Calculated properties

Task: estimate the PBE result for molybdenum mononitride(110) surface (space group I4/mmm) (8.0 Å slab).
Answer: work function 3.72 eV
Experimentally, MoN (phase not stated) has a work function of 5.33 eV (capacitor top electrode material).

Task: estimate the MACE-MPA-0+D3(BJ) (machine-learned potential) result for Ga2NP (space group Pmn21).
Answer: volume 15.3 Å³/atom

Task: estimate the PBEsol result for P at the Se position (P_{Se}) (next to 3 Hg and 1 Zn) in HgZn5Se2Te4 (space group P3m1) (site fraction 1/6).
Answer: lattice constant a 4.220 Å, lattice constant c 20.92 Å, mean distance from the doped site to its 4 nearest neighbours 2.408 Å and change in volume per atom -1.009 %

Q: What does r²SCAN give for ordered SnS1.5Se0.5 (space group P1)?
A: The volume is 29.9 Å³/atom.

Task: estimate the PBEsol result for the (110) face of tetrataenite (NiFe) (5.2 Å slab).
Answer: mean distance to the nearest neighbour 2.444 Å, distance between the film's outermost nuclei 3.469 Å and shortest distance between two atoms 2.432 Å

Q: What does MACE-MPA-0 (machine-learned potential) give for CdHfO3 (space group R32)?
A: The elastic constant C44 is 33.82 GPa, the Poisson's ratio (Hill average) is 0.372, the longitudinal speed of sound in a polycrystal is 4.608 km/s, the transverse speed of sound in a polycrystal is 2.080 km/s and the elastic Debye temperature is 293.1 K.

Task: estimate the PBEsol result for corundum-type indium oxide(0001) surface (space group R-3c) (12.1 Å slab).
Answer: surface energy 1.22 J/m2

Q: What does r²SCAN give for the (11-20) surface of Sn2SeTe (space group R-3m) (8.7 Å film)?
A: The ionization potential is 4.63 eV.

Task: estimate the revPBE result for a (001) film of ZrNi (about 8 Å thick).
Answer: density of states within about 0.2 eV of the Fermi level 0.950 states/eV per atom

Task: estimate the LDA result for substitutional B (B_{C}) in diamond (carbon) (site fraction 1/54) (remark: doubtful: it includes the strain energy of another functional's geometry).
Answer: substitution energy 1.19 eV

Task: estimate the r²SCAN+rVV10 result for heazlewoodite (nickel subsulfide).
Answer: calculated band gap 0.00 eV
When Ni3S2 (R32) is measured, the band gap is 0 eV (a metal, no gap).

Q: What does PBEsol give for a neutral O vacancy (site 1 of 2) in IrO2 (space group Cmmm) (under +1% of biaxial strain in the (110) plane, 24-atom cell, O-rich)?
A: The formation energy is 3.67 eV.

Task: estimate the LDA result for B at the N position (B_{N}) (site 2 of 2) in beta-diniobium nitride (B doping level: 11.1%).
Answer: density of states within about 0.4 eV of the Fermi level 0.386 states/eV per atom

Q: What does PBE give for ordered Ge0.5Si0.5O2(100) surface (space group Cmmm) (15.3 Å slab)?
A: The surface energy is 1.01 J/m2.

Q: What does PBE give for ordered Sn2SbBr0.5Cl0.5 (space group P2/m)?
A: The volume is 31.5 Å³/atom.

Task: estimate the PBE result for Nb4AlTe8(001) surface (space group F-43m) (16.9 Å slab).
Answer: calculated band gap 0.00 eV